Simulation summary

D019 Mg0.25Cd0.75 (0001) surface, thickness t = 10.1 Å by DFT (r2SCAN) => E_vac − EF 3.98 eV
TaNbAsP (space group Pc), (010) surface, 4.8 Å film by DFT (PBEsol) => E_vac − EF 4.67 eV
HfSi (hafnium monosilicide) (space group P63/mmc, no. 194), (10-10) face, thickness t = 6.4 Å by PW91 => E_vac − EF 4.31 eV
Pt2GeSi, (100) film, about 10 Å thick ({110} on the underlying tetragonal axes), with Ti for the outermost Ge by DFT (PBEsol) => E_vac − EF 4.53 eV
ZrIr3, (111) film, about 9 Å thick, with Cd for the outermost Ir by DFT (PBEsol) => E_vac − EF 4.27 eV
ordered Si1.5Ge0.5C (100) surface (space group I-4m2, no. 119), thickness t = 8.1 Å by DFT (PBE) => E_vac − EF 4.63 eV
TaMoS4 (space group Pmmn, no. 59), two-dimensional crystal, 2-layer by PBE+D3(BJ) => E_vac − EF 5.94 eV
rock-salt vanadium monocarbide (001) surface (space group Fm-3m, no. 225), thickness t = 6.2 Å by revPBE => E_vac − EF 3.89 eV; vs experimental value: VC (Fm-3m): work function 3.85 eV (298 K)
WPb2 (0001) surface (space group P6222, no. 180), thickness t = 10.2 Å by DFT (PBE) => E_vac − EF 4.16 eV
ordered Sb2Se0.5Te2.5 (010) surface (space group C2/m, no. 12), thickness t = 6.3 Å by DFT (PBEsol) => E_vac − EF 4.83 eV
MnP-type PdGe (space group Pnma), (010) surface, 3.5 Å film by optB86b-vdW => E_vac − EF 4.90 eV
ordered NiGe0.5Si0.5 (100) surface (space group P21, no. 4), thickness t = 9.2 Å by DFT (PBEsol) => E_vac − EF 4.66 eV
MoReS4 (space group Pm, no. 6), two-dimensional crystal, 1 monolayer by PBE+D3(BJ) => E_vac − EF 4.51 eV
C49 titanium disilicide (100) surface (space group Cmcm, no. 63), thickness t = 3.5 Å by DFT (PBEsol) => E_vac − EF 4.43 eV; vs experimental value: TiSi2 (Fddd): work function 3.95 eV
InSe (space group Pnnm), (010) surface, 5.5 Å film by DFT (r2SCAN) => E_vac − EF 4.61 eV; vs experimental value: InSe (R3m): work function 4.5 eV ((001) face, XPS secondary-electron cutoff)
orthorhombic InS (space group Pnnm), (010) surface, 5.3 Å film by rSCAN => E_vac − EF 4.78 eV
ThPb (11-20) surface (space group R-3m, no. 166), thickness t = 7.0 Å by DFT (PBEsol) => E_vac − EF 3.32 eV
Au3In2Sb (010) surface (space group C2/m, no. 12), thickness t = 7.9 Å by DFT (PBE) => E_vac − EF 4.04 eV
MnFe2Co (110) surface (space group P4mm, no. 99), thickness t = 8.0 Å by DFT (PBE) => E_vac − EF 4.74 eV
Ti3Cr2N5 (100) surface (space group C2/m, no. 12), thickness t = 4.2 Å by DFT (PBEsol) => E_vac − EF 4.67 eV
zinc-blende tantalum monocarbide (110) surface, thickness t = 11.9 Å by DFT (PBEsol) => E_vac − EF 4.16 eV; vs experimental value: TaC (Fm-3m): work function 3.7 eV (approximate, in vacuum)
rutile vanadium dioxide (100) surface, thickness t = 11.5 Å by DFT (PBEsol) => E_vac − EF 5.90 eV; vs experimental value: VO2 (P21/c): work function 4.81 eV
TaMn (100) surface (space group Cmmm, no. 65), thickness t = 11.1 Å by DFT (LDA) => E_vac − EF 3.97 eV
HfSeTe (space group P3m1, no. 156), two-dimensional crystal, 2-layer by DFT (r2SCAN) => E_vac − EF 4.81 eV